Computed values

| Crystal | Symmetry | Case | measured | Method | Atomic volume [Å3/atom] |
|---|---|---|---|---|---|
| CdMg3Sn2O8 | Imm2 | - | - | MACE-MPA-0 (machine-learned potential) | 12.6 |
| TaVO5 | Cm | uniaxial strain ε = +1.5% along [100] | unstrained TaVO5 (Pnma): volume 16.19 Å³/atom (diffraction) | GGA-PBEsol | 12.9 |
| PtPb3P2 | P1 | - | - | r²SCAN | 25.6 |
| MoRu | P-6m2 | - | - | DFT-LDA | 14.1 |